Sr6IrO [P-31m]
functional: r2SCAN+rVV10
DOS within ~0.2 eV of EF: 0.621 states/eV per atom

hexagonal MnHfC [P-62m, #189]
functional: LDA (VWN)
DOS within ~0.2 eV of EF: 0.513 states/eV per atom

monoclinic InSn2AgTe4 [P2/m, #10]
functional: DFT-PBEsol
DOS within ~0.2 eV of EF: 0.383 states/eV per atom

C20F14N4 [P-1], at 3 GPa
functional: HSE06+D3
calculated band gap Eg: 2.46 eV

triclinic C8H10N2O6 [P1, #1], uniaxial [100] strain of -2.4%
functional: r2SCAN+D3(BJ)
a: 4.715 angstrom
b-axis length: 5.370 angstrom
c lattice constant: 9.493 angstrom
density: 1.651 g/cm3
avg. NN distance rNN: 1.101 angstrom
d_min(H–first shell): 0.980 angstrom
experiment: C8H10N2O6 (P1): a = 4.918, b = 5.49, c = 9.532 Å (293 K, X-ray diffraction, on the paper's own axes)

B-type Y2O3, external pressure of 5 GPa
functional: DFT (r2SCAN)
remark: doubtful
orientationally averaged effective hole mass (harmonic average): 1.420 mₑ

monoclinic ordered PbS0.25Se0.5Te0.25 [P2/m, #10]
functional: hybrid DFT (HSE06)
calculated band gap Eg: 0.59 eV

monoclinic C18H8Se4 [P21/c, #14]
functional: revTPSS
orientationally averaged effective hole mass (harmonic average): 1.276 mₑ

Sr2Zn3Ga4Pb [P-4m2], +0.8% uniaxial strain along [110]
functional: PET-MAD-S 1.6 (machine-learned potential)
strain energy Es: 0.266 meV per atom
uniaxial stress (tension positive): 0.495 GPa

Ba2PtCuSb2 [P-6m2], +3% biaxial strain in the (0001) plane
functional: TASK
DOS within ~0.2 eV of EF: 0.470 states/eV per atom

Sr3ZrTi2O9 [Cmmm], at 6 GPa
functional: GW (G₀W₀@HSE06)
calculated Eg^dir: 4.623 eV

trigonal SnAl2MgO6 [P-3m1, #164]
functional: HSE06+D3
calculated Eg^dir: 1.652 eV
VRH shear modulus G: 57.88 GPa
Hill-averaged Young's modulus: 140.8 GPa
second-order elastic constant C11: 323.2 GPa
second-order elastic constant C12: 107.1 GPa
second-order elastic constant C13: 33.54 GPa

orthorhombic TcLiO4 [Cmcm, #63]
functional: mTASK
calculated band gap Eg: 4.35 eV

rhombohedral Cr2Ti2HfN5 [R3m, #160], -2.4% (10-10) biaxial strain
functional: DFT (r2SCAN)
calculated band gap Eg: 0.00 eV

tetragonal CuCa4O5 [I4/m, #87]
functional: hybrid DFT (HSE06)
largest local spin magnetic moment μ_spin: 0.729 μ_B

triclinic MnC18N5H16O4 [P-1, #2]
functional: PBEsol+DMFT
largest persistent d-electron local moment in the paramagnet: 3.845 μ_B
max. instantaneous d moment: 3.940 μ_B

ZrS3 [P21/m], -2.25% uniaxial strain along [001], other dimensions held
functional: HSE06+D3
avg. NN distance rNN: 2.319 angstrom
d_min(Zr–first shell): 2.590 angstrom
distance from Zr to its farthest first-shell neighbor: 2.711 angstrom

tetragonal Al4FeTi3 [P4/mmm, #123], constrained to the Mn3FeAl4 lattice
functional: DFT-PBEsol
DOS within ~0.2 eV of EF: 0.841 states/eV per atom

orthorhombic AuMgRbTe2 [Cmme, #67]
functional: vdW-DF3-opt2
electron effective mass m*: 0.32 mₑ

Y2InGaAl3As7 [Cm]
functional: DFT-PBEsol
volume per atom: 26.1 Å3/atom

monoclinic V2CuSe4 [C2/m, #12]
functional: DFT-PBEsol
E_form: -0.61 eV/atom

IBrCl2 [P-1]
functional: rVV10
electron effective mass m*: 0.48 mₑ

rhombohedral CaGeSe2O8 [R-3m, #166]
functional: SCAN
calculated Eg^dir: 3.371 eV

tetragonal In4Ta2Sc [I4/mmm, #139]
functional: PET-MAD-S 1.6 (machine-learned potential)
remark: without LO-TO splitting
highest optical phonon frequency at Γ: 202 cm⁻¹

trigonal Mg5CaAs4 [P-3m1, #164]
functional: hybrid DFT (HSE06)
E_form: -0.91 eV/atom

rhombohedral SrPbSbBr [R3m, #160]
functional: DFT (LDA)
calculated band gap Eg: 0.97 eV

Ag3Pt3NiSn [Amm2]
functional: SevenNet-l3i5 (machine-learned potential)
volume per atom: 16.7 Å3/atom

monoclinic Te2PtS6 [C2/m, #12], uniaxial [010] strain of +1.5%
functional: rev-vdW-DF2
calculated band gap Eg: 0.42 eV

monoclinic CoGe
functional: DFT (r2SCAN)
a: 11.61 angstrom
b-axis length: 3.712 angstrom
c lattice constant: 4.876 angstrom
density: 8.425 g/cm3
avg. NN distance rNN: 2.371 angstrom
cell angle beta (conventional cell): 99.23 deg
experiment: a = 11.65, b = 3.807, c = 4.945 Å (on the paper's own axes), density 8.24 g/cm³ (Ni3Sn4 type, pycnometric)

trigonal ZrSc2Ba3O9 [P-3m1, #164]
functional: MACE-MPA-0 (machine-learned potential)
remark: without LO-TO splitting
highest optical phonon frequency at Γ: 654 cm⁻¹

monoclinic C10H8I2N2Ni [C2/c, #15], constrained to the C10H8I2N2Pt lattice
functional: DFT-PBEsol
remark: doubtful
orientationally averaged effective hole mass (harmonic average): 5.915 mₑ

rhombohedral Y2Mg3O6 [R3m, #160]
functional: GW (G₀W₀@HSE06)
calculated band gap Eg: 4.36 eV